Calculated properties

LDA predicts that a P substitutional on C in TiC (titanium carbide) (space group P6₃/mmc, hexagonal) (1 out of 16) has a density of states within about 0.4 eV of the Fermi energy of 0.197 states/eV per atom.
PBE predicts that Mn₄SbAs₃ (space group P6̄m2, hexagonal) has a net magnetic moment μ of 1.47 μB per atom.
LDA gives an atomically thin sheet of Janus SnSSe (thickness of 3 layers) (remark: doubtful) an ionisation energy of 6.57 eV.
SevenNet-0 (machine-learned potential) gives NiCoFe₂ (space group Pmmm, orthorhombic) a lowest optical phonon frequency at Γ (imaginary shown as negative) of 106.9 cm^-1.
PET-OMat-S (machine-learned potential) gives Na2TaNbS6 (space group R3) (remark: doubtful: the cell is unstable against strain in DFT) a single-crystal elastic constant C11 of 81.64 GPa, a single-crystal elastic constant C12 of 42.43 GPa, a single-crystal elastic constant C13 of 32.65 GPa, a single-crystal elastic constant C33 of 61.31 GPa and a single-crystal elastic constant C44 of 1.03 GPa.
r2SCAN+D4+SOC gives a Zn substitutional on Al in In₃AlAs₄ (space group P4̄3m, cubic) (1 out of 4) (remark: doubtful: it includes the strain energy of another functional's geometry) an energy of substitution of 1.09 eV.
HSEsol predicts that an atomically thin sheet of GeCr₂SiTe₆ (space group R3, rhombohedral) (thickness of 2 layers) has a net magnetic moment μ of 0.60 μB per atom.
RPBE+D3 predicts that an atomically thin sheet of Sn₂SeS₃ (space group P3̄m1, trigonal) (thickness of 3 layers) has a computed direct gap E_g,dir of 1.306 eV.
HSE06@PBE predicts that BiSbSeTe₂ (space group R3m, rhombohedral) (remark: doubtful: the gap is so narrow that the bands may be crossed or inverted) has a computed direct gap E_g,dir of 0.040 eV.
LDA gives W₂As₂IBr (space group Pm, monoclinic) (remark: doubtful: it includes the strain energy of another functional's geometry) a ΔH_mix relative to WAsI (Pm) and WAsBr (Pm) of 12.95 meV atom⁻¹.
vdW-DF predicts that a (112̄0) slab of 3R-calcium disilicide (space group R3̄m, rhombohedral) (3.8 Å thick film) has a density of states within about 0.2 eV of the Fermi energy of 0.418 states/eV per atom.
PBEsol gives the neutral Se vacancy (next to 1 Bi and 2 Sb) in a sheet of BiSbSe₂Te (20-atom supercell) (remark: doubtful) an E_vac − E_CBM of 4.63 eV.
r2SCAN gives NiCoSi₄ (space group R3̄m, rhombohedral) a density of states within about 0.4 eV of the Fermi energy of 0.163 states/eV per atom.
LAK predicts that a (100) slab of Li₂GeO₃ (lithium metagermanate) (space group Cmc2₁, orthorhombic) (9.7 Å thick film) has a computed direct gap E_g,dir of 4.631 eV. Experiment gives bulk Li2GeO3 (Cmc21) an optical gap of 6.0 eV.
r2SCAN predicts that the (10-10) surface of MnSb (space group P63/mmc) (13.8 Å film) has a work function φ of 4.70 eV.
r2SCAN gives a (010) film of TiPtSi2 (about 9 Å thick (on the ordered crystal's own axes)) a work function φ of 4.84 eV.
revPBE+D3(BJ) gives a (112̄0) slab of LuLaCO (space group R3m, rhombohedral) (5.3 Å thick film) (remark: doubtful: it includes the strain energy of another functional's geometry) a surface energy σ of 2.14 J/m².
PW91 predicts that a Cd substitutional on Ga in CuAu-ordered GaInSb₂ (1 out of 8) has a computed energy separation between the highest filled and lowest empty states of 0.000 eV.
PBE+D3 gives an atomically thin sheet of Sb₂Se₃ (antimony selenide) (space group Pnma, orthorhombic) (layer count 1) an ionisation energy of 5.15 eV. When Sb2Se3 (orthorhombic, Pbnm setting, Pnma) is measured, the ionisation energy is 5.13 eV ((100) face, XPS valence band edge and secondary electron cut-off).
PET-OMAD-S (machine-learned potential) gives Pd4Se5S3 (space group R3) an enthalpy of formation of -0.29 eV per atom.
r2SCAN predicts that a Bi substitutional on Ta in VNbTaN₃ (space group R3, rhombohedral) (1 out of 4) has an energy of substitution of 7.49 eV.
LDA gives a (101̄0) slab of FeMnTe₂ (space group P3̄m1, trigonal) (3.6 Å thick film) (remark: doubtful: it includes the strain energy of another functional's geometry) a surface energy σ of 0.92 J/m².
PBEsol predicts that a (010) slab of Ni₂Si (dinickel silicide) (space group Pnma, orthorhombic) (3.7 Å thick film) has a computed band gap E_g of 0.00 eV. Experimentally, bulk Ni2Si (Pnma) has a band gap of 0 eV (metallic, no gap).
r2SCAN+rVV10 gives a neutral Zr interstitial in Hf3ZrO8 (space group P-4m2) (48-atom cell, from the pure elements) a formation enthalpy of 3.66 eV.